Calculated properties

La2Mn2O3Se2 [I4/mmm] (uniaxially strained by -3% along [100]) was studied in HSE03, where its calculated Eg^dir equals 2.581 eV and its largest atomic spin magnetic moment equals 4.022 μ_B. Measurements on unstrained La2Mn2O3Se2 (tetragonal layered, I4/mmm) find an ordered moment of 4.5 μB (for Mn, neutron powder diffraction).
GeSi [Pmma] (uniaxially strained by +1.2% along [001]) was studied in GFN1-xTB (tight binding), where its calculated VBM–CBM gap equals 0.0 eV. Experiment gives Si0.5Ge0.5 (alloy, amorphous) an optical gap of 1.43 eV (film, hydrogenated a-Si,Ge:H, about 50 at.% Ge, magnetron sputtered, Tauc plot).
Ge2SbGaTe5 [P3m1] (+1.6% biaxial strain in the (0001) plane, other dimensions held) was studied in rev-vdW-DF2, where its calculated VBM–CBM gap equals 0.0 eV.
Hf5Sc [P-62m] was studied in GGA-PBEsol, where its ΔEf equals 0.0 eV/atom.
Pb2Al3 [Immm] (on the lattice of Ga2Al3) was studied in GGA-PBEsol, where its mean nearest-neighbour distance equals 2.552 Å and its average distance from the Pb site to its 12 nearest neighbors equals 2.938 Å.
Ba2O6PbTi [Fm-3m] was studied in r²SCAN, where its cell volume per atom equals 14 Å³ per atom.
Al3AsIn3P3Sb2 [Pmm2] was studied in r²SCAN, where its lattice constant a equals 4.171 Å, its length of lattice vector b equals 12.81 Å, its c equals 5.857 Å, its density ρ equals 4.441 g/cm3 and its mean nearest-neighbour distance equals 2.506 Å.
Within rev-vdW-DF2, YTaO4 [I-4m2] is found to have a calculated VBM–CBM gap of 2.5 eV. Experiment gives YTaO4 (phase not stated) an optical gap of 5.1 eV (absorbance spectrum).
Within GGA-PBE, MgFeCr4O8 [Imm2] (-1.5% uniaxial strain along [100]) is found to have a largest atomic spin magnetic moment of 3.422 μ_B, a ΔE vs. the undeformed cell of 1.601 meV/atom and an axial stress under uniaxial loading (tensile positive) of -2.955 GPa.
Si [Pm-3m] was studied in r²SCAN, where its calculated VBM–CBM gap equals 0.0 eV. Experimentally, Si (Fd-3m) has a band gap of 1.1 eV (bulk).
AuCl6Cu5 [P3m1] was studied in GFN1-xTB (tight binding), where its calculated VBM–CBM gap equals 0.6 eV.
Within rev-vdW-DF2, Bi2GaO6Sc [R-3] is found to have a calculated VBM–CBM gap of 2.7 eV.
AsCr2Ga [P21] was studied in r²SCAN (remark: doubtful: it includes the strain energy of another functional's geometry), where its ΔEf equals 0.1 eV/atom.
O8Si3Sn [C2] was studied in optB88-vdW, where its ΔEf equals -2.6 eV/atom.
Cs2PdBr3Cl [Amm2] was studied in GGA-PBEsol, where its density ρ equals 3.895 g/cm3, its mean nearest-neighbour distance equals 2.704 Å, its lattice constant a equals 4.776 Å, its length of lattice vector b equals 10.54 Å, its c equals 10.97 Å and its average distance from the Cs site to its 8 nearest neighbors equals 3.610 Å.
A two-dimensional (2D) nanosheet of FeMnP2S6 was studied in r²SCAN, where its DOS near EF (about ±0.2 eV) equals 0.415 states/eV per atom, its spin polarization near the Fermi level equals -82.88 % and its largest atomic spin magnetic moment equals 4.306 μ_B.
Within GGA-PBEsol, Mo [Im-3m] is found to have a DOS near EF (about ±0.2 eV) of 0.622 states/eV per atom, a mean Fermi velocity ⟨vF⟩ of 8.043 10⁵ m/s, a modulus of rigidity (Hill average) of 128.7 GPa, a modulus of elasticity (Hill average) of 334.8 GPa, a stiffness matrix element C11 of 497.2 GPa and a stiffness matrix element C12 of 171.3 GPa. In the lab, it shows a shear modulus of 121 GPa (bcc), a Young's modulus of 324 GPa (wire), a C11 of 463.7 GPa (single crystal, 273 K) and a C12 of 176 GPa (bcc, single crystal, 298 K).
Within GGA-PBEsol, Hf3PbSe8 [Cmmm] is found to have a cell volume per atom of 27 Å³ per atom.
Bi2GeI2 [R-3m] was studied in PBE+D3 (remark: doubtful), where its DOS near EF (about ±0.2 eV) equals 0.035 states/eV per atom.
MgZn7O8 [Pm] (+1.6% uniaxial strain along [010]) was studied in GGA-PBE, where its electron effective mass m* equals 0.17 mₑ.
A two-dimensional (2D) nanosheet of SSeZr was studied in RPBE, where its conduction band minimum below the vacuum level equals 5.0 eV.
Within PET-OMat-S (machine-learned potential), Cl10CoCs6Zn [I-42m] (uniaxially strained by -0.8% along [110]) is found to have a ΔE vs. the undeformed cell of 0.095 meV/atom and an axial stress under uniaxial loading (tensile positive) of -0.108 GPa.
Within HSE06@PBE, a two-dimensional (2D) nanosheet of Bi3SbTe6 is found to have a calculated Eg^dir of 1.563 eV.
Within PET-OMat-S (machine-learned potential), AgIn [P-6m2] (biaxially strained by +4.5% in the (0001) plane) is found to have a lowest zone-centre optic mode frequency (negative when imaginary) of 74.02 cm-1.
A two-dimensional (2D) nanosheet of Hf3Se8Zr was studied in r²SCAN, where its calculated Eg^dir equals 0.905 eV.
Within GW (G₀W₀@PBE), Ru4GeSi3 [R3] (+1.5% uniaxial strain along [0001], other dimensions held) (remark: doubtful: the step to a band edge, which was taken from another method's bands, may not hold here) is found to have a calculated VBM–CBM gap of 0.3 eV.
InScN2 [R3m] was studied in LDA, where its electron effective mass m* equals 0.20 mₑ.
Within GGA-PBEsol, AsIn6N3P2 [P3m1] is found to have a cell volume per atom of 20 Å³ per atom.
TaVH [Cm] (-3% biaxial strain in the (001) plane) was studied in PET-OMat-S (machine-learned potential), where its cell volume per atom equals 11 Å³ per atom.
O6PbSrZr2 [Pmm2] (biaxially strained by -1.6% in the (010) plane) was studied in GGA-PBE, where its cell volume per atom equals 14 Å³ per atom.
Within TPSS, RuPt [R-3m] is found to have a DOS near EF (about ±0.2 eV) of 1.415 states/eV per atom and a mean Fermi velocity ⟨vF⟩ of 4.337 10⁵ m/s.
PdNi2 [Immm] (+0.75% uniaxial strain along [001]) was studied in GGA-PBE, where its calculated VBM–CBM gap equals 0.0 eV.